Computed values

PBE gives AlCu4 (space group R-3m, rhombohedral) a cell length a of 2.661 angstrom, a c of 31.08 angstrom, a density of 7.350 g/cc, a mean nearest-neighbour distance of 2.571 angstrom and a minimum atomic pair distance r_min of 2.557 angstrom.
LDA gives a sheet of C (space group Fmmm) (3 layers) an electron work function of 4.52 eV. Measurements on C (graphene, P63/mmc) find a work function of 4.6 eV (monolayer).
PBE gives the FeB-type SiTi(001) surface (7.5 Å thick film) a mean nearest-neighbour distance of 2.461 angstrom, a separation of the film's two opposite outermost atomic planes of 6.626 angstrom and a minimum atomic pair distance r_min of 2.371 angstrom.
HSE06@PBE predicts that Ba2O3Zn (space group C2/c, monoclinic) has a theoretical lowest direct band-gap energy E_dir of 4.684 eV.